Simulation summary

Within DFT-r2SCAN, Sn2Zn4AuCuLa2 in Amm2, No. 38 is found to have an E_form of -0.52 eV per atom.
Within MACE-MPA-0 (machine-learned potential), Ge3Si7 in R3m, No. 160 is found to have an E_form of 0.01 eV per atom.
Within DFT-r2SCAN, CaZnOTe in P63mc is found to have an atomic volume of 21.5 Å³ per atom.
NbNaRb2Se4 in I-42m, No. 121 was studied in DFT-r2SCAN (remark: without LO-TO splitting), where its highest-frequency Γ mode without LO–TO splitting equals 309 cm^-1.
Within DFT-r2SCAN, LaYGe2 in Amm2 is found to have an E_form of -0.93 eV per atom.
Within DFT-PBEsol, AlNb2 in I4/mmm, No. 139 (remark: without LO-TO splitting) is found to have a highest-frequency Γ mode without LO–TO splitting of 310 cm^-1.
Within DFT-r2SCAN, Bi2SnCd in I-42d, No. 122 is found to have an electronic density of states near the Fermi level (within about 0.4 eV) of 0.113 states/eV per atom.
MgCd5Se4Te2 in P31m was studied in DFT-PBEsol, where its elastic-constant Debye temperature T_D equals 175.6 K.
Sc3SiO in P4/mbm was studied in DFT (LDA), where its electronic density of states near the Fermi level (within about 0.4 eV) equals 0.644 states/eV per atom.
Mo3HfN4 in I4/mmm, No. 139 (fixed HfTi3N4 cell) was studied in DFT-r2SCAN, where its electronic density of states near the Fermi level (within about 0.2 eV) equals 0.605 states/eV per atom.
AlIn2Sc2N5 in R3m, No. 160 was studied in vdW-DF-cx, where its calculated lowest direct bandgap equals 2.105 eV.
Within DFT-HSE06, PdZr2 in I4/mmm, No. 139 (fixed Ti2Pd cell) is found to have a calculated band gap of 0.00 eV.
IrTi in Cmmm, No. 65 was studied in vdW-DF-C09, where its min. optical phonon freq. at Γ (imag. as negative) equals 96.41 cm^-1.
Within DFT-HSE06, In4IrCoSr2 in Amm2, No. 38 is found to have an E_form of -0.24 eV per atom.
InGaPBi in P222_1, No. 17 was studied in DFT-PBEsol, where its electronic density of states near the Fermi level (within about 0.2 eV) equals 0.076 states/eV per atom.
Within HSEsol, PdNbTi2 in Cmmm, No. 65 is found to have an atomic volume of 15.9 Å³ per atom.
Ga2CuLa in R-3m, No. 166 was studied in PET-OMAD-S (machine-learned potential), where its single-crystal elastic constant C44 equals 43.30 GPa, its ν (Hill average) equals 0.292, its polycrystalline P-wave velocity equals 4.120 km s⁻¹, its shear sound speed (polycrystalline) equals 2.233 km s⁻¹ and its elastic-constant Debye temperature T_D equals 273.3 K.
Within DFT-PBEsol, HfK2F4BrCl in Cm, No. 8 (remark: doubtful) is found to have an orientationally averaged effective hole mass (harmonic average) of 5.030 m_e.
Within DFT-HSE06, Mg7ZnSn4 in P-43m (on the lattice of Mg7ZnGe4) is found to have a min. optical phonon freq. at Γ (imag. as negative) of 47.58 cm^-1.
Within MACE-MPA-0 (machine-learned potential), Zn2MgSe3 in P-3m1, No. 164 is found to have an E_form of -0.69 eV per atom.
RuYO3 in Pnma, No. 62 was studied in DFT-PBEsol, where its min. optical phonon freq. at Γ (imag. as negative) equals 80.11 cm^-1.
Within DFT-HSE06, Bi3O4Br in P4/mmm, No. 123 (remark: doubtful) is found to have an orientationally averaged effective hole mass (harmonic average) of 2.203 m_e.
Within DFT-PBEsol, Al3CoSc3Ge2 in P-62m, No. 189 (+1% (10-10) biaxial strain) is found to have an electronic density of states near the Fermi level (within about 0.2 eV) of 0.319 states/eV per atom, an E(ε) − E(0) of 2.444 meV/atom and an avg. in-plane stress (+ = tension) of 2.304 GPa.
Within DFT-PBEsol, CuInAsO4 in I-4, No. 82 is found to have an atomic volume of 14.0 Å³ per atom.
Within DFT-HSE06, Na2K4PAs in P-6m2, No. 187 is found to have an atomic volume of 31.6 Å³ per atom.
Within DFT-r2SCAN, Ga2V6C in Immm, No. 71 (remark: doubtful: the cell is unstable against strain in DFT) is found to have an arithmetic mean of the Voigt and Reuss shear moduli of 81.22 GPa, a modulus of elasticity (Hill average) of 214.4 GPa, a ν (Hill average) of 0.320, a polycrystalline P-wave velocity of 6.806 km s⁻¹, a shear sound speed (polycrystalline) of 3.501 km s⁻¹ and an elastic-constant Debye temperature T_D of 499.9 K.
Within PET-OMAD-S (machine-learned potential), GaInSe2 in I4/mcm, No. 140 (fixed InGaTe2 cell) is found to have a min. optical phonon freq. at Γ (imag. as negative) of -40.25 cm^-1.
Zn4CdMg3Se8 in P3m1, No. 156 (fixed Mg3CdZn4S8 cell) was studied in PBEsol+D3, where its calculated lowest direct bandgap equals 1.522 eV.
Within DFT-r2SCAN, Fe5Hf in F-43m, No. 216 (under an applied pressure of 7.5 GPa) is found to have a calculated band gap of 0.00 eV.
RbCsSbF5 in Amm2, No. 38 was studied in DFT-HSE06 (remark: doubtful: it includes the strain energy of another functional's geometry), where its Rb2SbF5–Cs2SbF5 mixing energy (Cmcm endmembers as reference) equals 3.325 meV/atom.
Within DFT-r2SCAN, In3NPSb in P1, No. 1 is found to have an atomic volume of 24.4 Å³ per atom.
Li3PO4 in I-42m, No. 121 was studied in WC, where its calculated lowest direct bandgap equals 6.588 eV. Experimentally, Li3PO4 (Pnma) has an optical gap of 8.37 eV (single crystal, 78 K, optical absorption edge at K = 100 cm-1).